1. AgCuZnGeTe4 [I-4]: r2SCAN lattice constant a 6.130 Å, lattice constant c 12.29 Å, density 5.897 g/cm³, mean distance to the nearest neighbour 2.607 Å, shortest distance from Te to its first shell of neighbours 2.556 Å, longest distance from Te to its first shell of neighbours 2.742 Å
2. CsCl-type CoSi [Pm-3m]: r2SCAN lattice constant a 2.764 Å, density 6.845 g/cm³, mean distance to the nearest neighbour 2.393 Å, mean distance from Si to its 8 nearest neighbours 2.393 Å [experiment: CoSi (cubic, P213): density 6.65 g/cm³]
3. 1T-TiS2 [P-3m1], -2% uniaxial strain along [11-20]: r²SCAN+D3(BJ) lattice constant a 3.396 Å, lattice constant c 5.719 Å, density 3.295 g/cm³, mean distance to the nearest neighbour 2.403 Å, shortest distance from Ti to its first shell of neighbours 2.403 Å, longest distance from Ti to its first shell of neighbours 2.421 Å [experiment: unstrained TiS2 (1T, P-3m1): a = 3.405, c = 5.699 Å; unstrained TiS2 (C6, P-3m1): density 3.27 g/cm³]
4. CaZn7O8 [P3m1]: r2SCAN lattice constant a 6.602 Å, lattice constant c 5.250 Å, density 5.243 g/cm³, mean distance to the nearest neighbour 1.979 Å, shortest distance from Zn to its first shell of neighbours 1.943 Å, longest distance from Zn to its first shell of neighbours 2.005 Å
5. Pd2Cu3 [C2/m]: r2SCAN lattice constant a 8.223 Å, lattice constant b 3.754 Å, lattice constant c 5.824 Å, density 10.35 g/cm³, mean distance to the nearest neighbour 2.569 Å, β of the conventional cell 133.9 °
6. MgIn2 [R32, no. 155]: r2SCAN lattice constant a 5.696 Å, lattice constant c 15.56 Å, density 5.786 g/cm³, mean distance to the nearest neighbour 3.188 Å
7. InGa4P3Sb2 [R3m], -1.5% biaxial strain in the (0001) plane: r2SCAN lattice constant a 4.054 Å, lattice constant c 50.87 Å, density 5.023 g/cm³, mean distance to the nearest neighbour 2.450 Å, shortest distance from Sb to its first shell of neighbours 2.555 Å, longest distance from Sb to its first shell of neighbours 2.652 Å
8. SO2 [C2/c, no. 15]: rVV10 (remark: doubtful) lattice constant a 7.813 Å
9. InAlN2 [P3m1, no. 156], at 5 GPa: r2SCAN lattice constant a 3.275 Å, lattice constant c 5.415 Å, density 5.606 g/cm³, mean distance to the nearest neighbour 1.934 Å, shortest distance from Al to its first shell of neighbours 1.844 Å, longest distance from Al to its first shell of neighbours 1.966 Å
10. Ga4GeAs2Se [I-42m, no. 121]: HSE06 lattice constant a 5.715 Å, lattice constant c 11.50 Å, density 5.131 g/cm³, mean distance to the nearest neighbour 2.453 Å, mean distance from Ga to its 4 nearest neighbours 2.481 Å
11. LaHCl2 [R3m, no. 160]: HSE06+D3 lattice constant a 4.030 Å, lattice constant c 19.75 Å, density 3.780 g/cm³, mean distance to the nearest neighbour 2.623 Å
12. PtSeSO8 [Cm], +0.8% biaxial strain in the (010) plane: r²SCAN+D3(BJ) lattice constant a 9.842 Å, lattice constant b 6.623 Å, lattice constant c 4.690 Å, density 4.804 g/cm³, mean distance to the nearest neighbour 1.607 Å, shortest distance from O to its first shell of neighbours 1.417 Å
13. Ta6AgAu3 [Amm2]: r2SCAN lattice constant a 4.772 Å, lattice constant b 4.772 Å, lattice constant c 15.40 Å, density 16.90 g/cm³, mean distance to the nearest neighbour 2.823 Å
14. In2O3 [C2/m, no. 12], uniaxially strained by -1.5% along [100]: HSE06 lattice constant a 13.48 Å, lattice constant b 3.312 Å, lattice constant c 8.326 Å, density 7.595 g/cm³, mean distance to the nearest neighbour 2.125 Å, shortest distance from In to its first shell of neighbours 2.065 Å [experiment: unstrained In2O3 (bixbyite, Ia-3): density 7.17 g/cm³ (theoretical (X-ray) density)]
15. ZrMo2O8 [C2/c], +1% uniaxial strain along [100]: r2SCAN lattice constant a 11.60 Å, lattice constant b 7.861 Å, lattice constant c 7.483 Å, density 4.749 g/cm³, mean distance to the nearest neighbour 1.828 Å, shortest distance from Mo to its first shell of neighbours 1.682 Å [experiment: ZrMo2O8 (C2/c): a = 11.424, b = 7.93, c = 7.461 Å (single crystal, 293 K, single-crystal X-ray diffraction, on the paper's own axes); unstrained ZrMo2O8 (monoclinic, C2/c): density 4.771 g/cm³ (powder, X-ray density, X-ray diffraction)]
16. PtAg3 [Pm-3m, no. 221], (111)-plane biaxial strain: -1%: r2SCAN lattice constant a 4.037 Å, density 13.10 g/cm³, mean distance to the nearest neighbour 2.836 Å, shortest distance from Pt to its first shell of neighbours 2.836 Å, longest distance from Pt to its first shell of neighbours 2.873 Å, strain normal to the (111) plane 0.934 %
17. TiS3 [Cmcm, no. 63]: r²SCAN+D3(BJ) lattice constant a 4.974 Å, lattice constant b 17.68 Å, lattice constant c 3.400 Å, density 3.201 g/cm³, mean distance to the nearest neighbour 2.243 Å, shortest distance from S to its first shell of neighbours 2.034 Å [experiment: TiS3 (P21/m): density 3.25 g/cm³ (x-ray)]
18. PbCdSnTe3 [Imm2]: PBEsol lattice constant a 4.423 Å, lattice constant b 6.292 Å, lattice constant c 13.13 Å, density 7.462 g/cm³, mean distance to the nearest neighbour 3.052 Å
19. ilmenite NiTiO3: HSE06 (remark: not the ground state) lattice constant a 5.023 Å, lattice constant c 13.79 Å, density 5.113 g/cm³, mean distance to the nearest neighbour 1.896 Å, mean distance from Ti to its 6 nearest neighbours 1.973 Å [experiment: a = 5.03, c = 13.79 Å, density 5.08 g/cm³]
20. Ag3SeO4F [P-43m, no. 215]: r2SCAN lattice constant a 5.101 Å, density 6.075 g/cm³, mean distance to the nearest neighbour 2.020 Å
21. K4IClBr2 [I-4, no. 82]: PBEsol lattice constant a 7.458 Å, density 2.010 g/cm³, mean distance to the nearest neighbour 3.105 Å, shortest distance from Br to its first shell of neighbours 3.153 Å, longest distance from Br to its first shell of neighbours 3.184 Å
22. LiTlSSe [Cc, no. 9]: HSE06 lattice constant a 8.322 Å, lattice constant b 8.322 Å, lattice constant c 7.168 Å, density 5.270 g/cm³, mean distance to the nearest neighbour 2.492 Å, β of the conventional cell 125.1 °
23. Sc2SSe2 [Immm, no. 71], at 3 GPa: r2SCAN lattice constant a 3.690 Å, lattice constant b 5.344 Å, lattice constant c 11.22 Å, density 4.201 g/cm³, mean distance to the nearest neighbour 2.605 Å, shortest distance from Sc to its first shell of neighbours 2.568 Å
24. Sr5SSe4 [I4/mmm, no. 139], at 2 GPa: r2SCAN lattice constant a 4.348 Å, lattice constant c 30.72 Å, density 4.495 g/cm³, mean distance to the nearest neighbour 3.046 Å, shortest distance from S to its first shell of neighbours 3.004 Å, longest distance from S to its first shell of neighbours 3.074 Å
25. Ti2Ge [P63/mmc, no. 194]: r2SCAN lattice constant a 4.490 Å, lattice constant c 5.353 Å, density 5.983 g/cm³, mean distance to the nearest neighbour 2.620 Å, mean distance from Ge to its 11 nearest neighbours 2.785 Å
26. half-Heusler ScAuSn [F-43m, no. 216], at 4 GPa: HSE06 lattice constant a 6.383 Å, density 9.211 g/cm³, mean distance to the nearest neighbour 2.764 Å, shortest distance from Sn to its first shell of neighbours 2.764 Å, longest distance from Sn to its first shell of neighbours 2.764 Å, change in volume -3.573 % [experiment: ScAuSn (F-43m) at ambient pressure: a = 6.419 Å (diffraction)]
27. NbCu5 [F-43m, no. 216], at 6 GPa: r2SCAN lattice constant a 6.648 Å, density 9.283 g/cm³, mean distance to the nearest neighbour 2.481 Å, mean distance from the Cu site to its first shell of neighbours 2.525 Å
28. Zr2SSeTe2 [P3m1, no. 156], uniaxially strained by -0.5% along [11-20]: r²SCAN+D3(BJ) lattice constant a 3.852 Å, lattice constant c 12.85 Å, density 5.534 g/cm³, mean distance to the nearest neighbour 2.714 Å, shortest distance from Zr to its first shell of neighbours 2.561 Å, longest distance from Zr to its first shell of neighbours 2.908 Å
29. ZrPbO4 [I41md]: HSE06 lattice constant a 6.920 Å, lattice constant c 6.660 Å, density 7.549 g/cm³, mean distance to the nearest neighbour 2.108 Å
30. CdSiBi2 [I-42d, no. 122]: r2SCAN lattice constant a 6.577 Å, lattice constant c 12.44 Å, density 6.891 g/cm³, mean distance to the nearest neighbour 2.751 Å, shortest distance from Cd to its first shell of neighbours 2.900 Å, longest distance from Cd to its first shell of neighbours 2.900 Å
31. h-MgO [P63/mmc], +1.5% biaxial strain in the (11-20) plane: r2SCAN lattice constant a 3.505 Å, lattice constant c 4.237 Å, density 3.016 g/cm³, mean distance to the nearest neighbour 2.007 Å, shortest distance from O to its first shell of neighbours 2.007 Å, longest distance from O to its first shell of neighbours 2.119 Å [experiment: unstrained MgO (magnesia, Fm-3m): density 3.58 g/cm³]
32. CdZnSi2SbP3 [P1, no. 1], at 6 GPa: HSE06 lattice constant a 5.540 Å, lattice constant b 5.627 Å, lattice constant c 6.533 Å, density 4.514 g/cm³, mean distance to the nearest neighbour 2.299 Å, shortest distance from Si to its first shell of neighbours 2.217 Å